First-principles data

- AsCl3 in R-3: HSE06+D3 calculated band gap 5.1 eV
- orthorhombic LaInO3 in Pnma, +2.4% equibiaxial strain in (001): DFT (r2SCAN) volume 14 Å³/atom; vs experiment: unstrained LaInO3 (Pnma): volume 13.97 Å³/atom (295 K, diffraction)
- Mn2Co3GaS8 in R-3m: PBEsol+DMFT (remark: not the ground state) calculated band gap 0.3 eV
- BaLaNiSbO6 in Cm: M08-SO largest spin moment on one atom 1.757 μB